First-principles data

* strontium silver phosphide SrAgP in P6₃/mmc: HSEsol calculated band gap 0.30 eV
* potassium niobium sulfide KNbS₂ in P6₃/mmc: HSE06 calculated band gap 1.36 eV
* α-MoCl3 in C2/m: r2SCAN+D4 calculated band gap 2.11 eV
* aluminum actinium tin bromide AlAcSnBr₈ in I4̄: HSE06 calculated band gap 3.94 eV
* NaScS2 in R-3m: HSE06 calculated band gap 2.71 eV
* PdSeS in P2₁: HSE06 calculated band gap 1.35 eV [measured: PdSeS (PdS2 type): band gap = 0.65 eV]
* lanthanum platinum oxide LaPt₃O₆ in Cmmm: r²SCAN calculated band gap 0.00 eV
* ThAl2 in I41/amd: r²SCAN calculated band gap 0.00 eV
* Zn₂NBr in I4̄2d: HSE06 calculated band gap 2.91 eV [measured: Zn2NBr (Pna21): band gap = 3.28 eV]
* SiO(SO₄) in I2₁2₁2₁: GW (G0W0 from r2SCAN) calculated band gap 9.80 eV
* CsY2F7 in Cmmm: HSE06 calculated band gap 8.85 eV
* Ca2ThI6 in P3m1: r2SCAN+rVV10 calculated band gap 0.42 eV
* potassium ruthenium fluoride KRuF₄ in P2₁/c: r²SCAN calculated band gap 0.81 eV
* amblygonite (LiAl(PO₄)F): r²SCAN calculated band gap 6.97 eV
* NaCoGeO₄ in P2/c: r²SCAN calculated band gap 2.36 eV
* potassium bismuth manganese oxide KBiMn₂O₆ in Ima2: GGA-PBE calculated band gap 0.00 eV